First-principles data

Compound	Space group	System	Functional	Result	experiment
cubic BeAl3	Pm-3m, #221	-	r2SCAN	net magnetic moment μ 0.00 μB per atom	-
InPS4	I-4	start: r²SCAN	GW (G0W0@r²SCAN)	calculated energy band gap 3.91 eV	band gap = 3.44 eV
cubic Mg3In2As4	P-43m, #215	-	rev-vdW-DF2	net magnetic moment μ 0.00 μB per atom	-
Zr3CdN	Pm-3m	-	PBEsol	ω_ln 15.9 meV; clean-limit London penetration depth 70 nm; coherence length ξ of the defect-free superconductor 1192 nm; λ⟨ω²⟩ 187 meV²	-